Calculated properties

1. hexagonal Ti4CdAlC2 [P-6m2], (10-10) in-plane biaxial strain of -0.8%: PBEsol volume 13.9 Å³ per atom
2. triclinic HfNF [P-1], (001) in-plane biaxial strain of -1%: PBE volume 13.6 Å³ per atom
3. monoclinic ScInO2Se [P2/m], external pressure of 5 GPa: PET-OMAD-S (machine-learned potential) volume 15.7 Å³ per atom
4. MgGeO3 ilmenite: PET-MAD-S 1.6 (machine-learned potential) volume 9.7 Å³ per atom [measured: volume = 9.67 Å³/atom (diffraction)]
5. cubic MgIr2Al [Fm-3m]: PBE volume 14.2 Å³ per atom
6. perovskite BaZrS3 [Pnma], +1.5% biaxial strain in the (010) plane: PBEsol volume 25.0 Å³ per atom
7. ZrTa5C6 [P-3m1], -2% biaxial strain in the (0001) plane: PET-OMat-S (machine-learned potential) volume 11.2 Å³ per atom
8. In2Ge2O7 [Fd-3m]: CHGNet 0.3.0 (machine-learned potential) volume 11.0 Å³ per atom [measured: In2Ge2O7 (C2/m): volume = 12.73 Å³/atom (300 K, diffraction)]